DFT results

Pb3SnMgTe5 (R3m, #160), -1% uniaxial strain along [11-20]; HSE; computed smallest direct gap: 0.987 eV
Fe2CoNi (P4/mmm, #123), -4.5% biaxial strain in the (110) plane; EAM (force field) (remark: doubtful: it relaxed to a cell whose proportions differ from the given one's by over 8%); total energy per atom referenced to zero strain: 53.53 meV/atom; mean in-plane stress σ∥ (positive = tensile): -18.60 GPa
ordered Ag2Sn0.5Ge0.5SeTe2 (Cm, #8); PET-MAD-S 1.6 (machine-learned potential); arithmetic mean of the Voigt and Reuss shear moduli: 10.02 GPa; E_VRH: 27.86 GPa; ν_VRH: 0.390; polycrystalline longitudinal elastic wave velocity vl: 3.086 km s⁻¹; shear sound speed (polycrystalline): 1.308 km s⁻¹; Debye temperature derived from elastic moduli: 140.9 K
K6H2ClF3 (Cm); GGA-PBEsol; computed energy band gap: 3.39 eV
ordered EuS0.5Te0.5 (Pmc21, #26); HLE17; total magnetic moment per atom: 3.50 μ_B/atom
Nb2RuCu3 (P63/mmc, #194); PET-OMat-S (machine-learned potential); C44: 64.42 GPa; ν_VRH: 0.355; polycrystalline longitudinal elastic wave velocity vl: 5.316 km s⁻¹; shear sound speed (polycrystalline): 2.521 km s⁻¹; Debye temperature derived from elastic moduli: 348.3 K
C4H10N2O4 (P212121, #19), -0.5% biaxial strain in the (001) plane; MACE-MPA-0+D3(BJ) (machine-learned potential); total energy per atom referenced to zero strain: 0.064 meV/atom; mean in-plane stress σ∥ (positive = tensile): -0.245 GPa
BAl3P4 (Amm2); GLLB-SC; computed energy band gap: 1.73 eV
Ga4Te2SeS (R3m); rVV10; C33: 35.59 GPa; C44: 10.20 GPa; ν_VRH: 0.262
ordered Mo1.5W1.5Si (R32, #155), +2% biaxial strain in the (0001) plane; SevenNet-l3i5 (machine-learned potential); total energy per atom referenced to zero strain: 9.804 meV/atom; mean in-plane stress σ∥ (positive = tensile): 5.153 GPa
Fr2HfCl6 (P-3m1, #164); HSE; atomic volume: 33.9 Å3/atom
MnFe5Cd4 (P4/mmm, #123), on the lattice of MnFe5Ga4; r²SCAN; total magnetic moment per atom: 1.24 μ_B/atom
InGa4P2As3 (Imm2); HSE; computed energy band gap: 1.46 eV
C12H20CoN2O12 (C2/m), at 0.5 GPa; rVV10; atomic volume: 9.0 Å3/atom [experimental value: C12H20CoN2O12 (C2/m) at ambient pressure: volume 9.18 Å³/atom (293 K, diffraction)]
HfZr2Mn3 (P-3m1), no spin; r2SCAN-L (remark: doubtful: the average over energy may be far from the value at the Fermi level itself, and can even change the other way); average DOS within approximately ±0.4 eV of the Fermi level: 1.525 states/eV per atom
HfPtS3Te (P3m1, #156), +3% uniaxial strain along [0001]; r2SCAN+rVV10 (remark: doubtful); harmonic mean of the directional hole effective masses: 2.204 mₑ
Y3AgPd2Si2Ge (Amm2, #38); GGA-PBEsol; atomic volume: 18.7 Å3/atom
LaFBr2 (R3m); HSE06+D3; density: 4.813 g/cm3; mean NN distance: 2.773 angstrom; unit-cell edge length a: 4.206 angstrom; unit-cell edge length c: 21.46 angstrom; Br-site bond length averaged over the 6 nearest neighbours: 3.118 angstrom
NiBi2O6 (P42/mnm, #136), spins alternating (001) planes; BEEF-vdW; total magnetic moment per atom: 0.00 μ_B/atom
post-perovskite manganese(III) oxide; GGA-PBEsol; average DOS within approximately ±0.2 eV of the Fermi level: 0.465 states/eV per atom; spin polarization ratio near the Fermi energy: 34.40 %; largest local magnetic moment (spin contribution): 4.058 μB [experimental value: Mn2O3 (Pbca): ordered moment 3.5 μB (for Mn, 2 K, neutron powder diffraction)]
RuCo4Al5 (P4/mmm, #123); BEEF-vdW; average DOS within approximately ±0.2 eV of the Fermi level: 0.407 states/eV per atom
LaMnGe (P4/nmm, #129), +1% uniaxial strain along [001]; GGA-PBEsol; average DOS within approximately ±0.2 eV of the Fermi level: 0.801 states/eV per atom; spin polarization ratio near the Fermi energy: -70.38 %; largest local magnetic moment (spin contribution): 2.009 μB; magnetocrystalline anisotropy per atom (positive favours an easy axis over an easy plane): 0.206 meV/atom; magnetocrystalline anisotropy energy per unit volume (positive values favor an easy axis): 1.613 MJ/m³; orbital moment m_orb of the most strongly magnetic element: 0.015 μB [experimental value: unstrained LaMnGe (P4/nmm): ordered moment 3.58 μB (for Mn, 2 K, neutron powder diffraction)]
In3Ga4AlSb8 (Pm); PET-OMAD-S (machine-learned potential); heat of formation: -0.09 eV atom⁻¹
La2Y4Li5Cd (I4/mmm, #139); r²SCAN; atomic volume: 27.2 Å3/atom
In3Bi3Se7S (R3m, #160); LAK; average DOS within approximately ±0.4 eV of the Fermi level: 0.244 states/eV per atom
Rb3NbCO8 (Cm, #8); HSE; density: 3.481 g/cm3; mean NN distance: 1.771 angstrom; unit-cell edge length a: 9.446 angstrom; b lattice parameter: 9.870 angstrom; unit-cell edge length c: 6.037 angstrom; conventional unit cell angle β: 124.0 °
HgZr2Mo (P4/mmm), on the lattice of MgZr2Mo; GGA-PBEsol; average DOS within approximately ±0.2 eV of the Fermi level: 0.817 states/eV per atom; average vF: 3.709 10⁵ m/s
Fe5GaSi2 (I4/mmm, #139); PBEsol+DMFT; highest long-lived on-site d-electron moment in the paramagnetic (PM) phase: 2.181 μB; maximum instantaneous local moment of a d shell: 2.494 μB
ordered SnS0.2Se0.6Te0.2 (I4mm, #107), +1% uniaxial strain along [001]; r²SCAN; atomic volume: 28.6 Å3/atom
NpSi (P21/m, #11), +4.5% biaxial strain in the (100) plane, other dimensions held; DFT-LDA; total magnetic moment per atom: 0.00 μ_B/atom
VRuNiPt (Pmmm, #47); OFR2 (remark: doubtful: it includes the strain energy of another functional's geometry); heat of formation: -0.32 eV atom⁻¹
Ba2Ni2Sn (C2/c, #15); SevenNet-0 (machine-learned potential); arithmetic mean of the Voigt and Reuss shear moduli: 16.34 GPa; E_VRH: 43.25 GPa; ν_VRH: 0.324; polycrystalline longitudinal elastic wave velocity vl: 3.139 km s⁻¹; shear sound speed (polycrystalline): 1.603 km s⁻¹; Debye temperature derived from elastic moduli: 178.9 K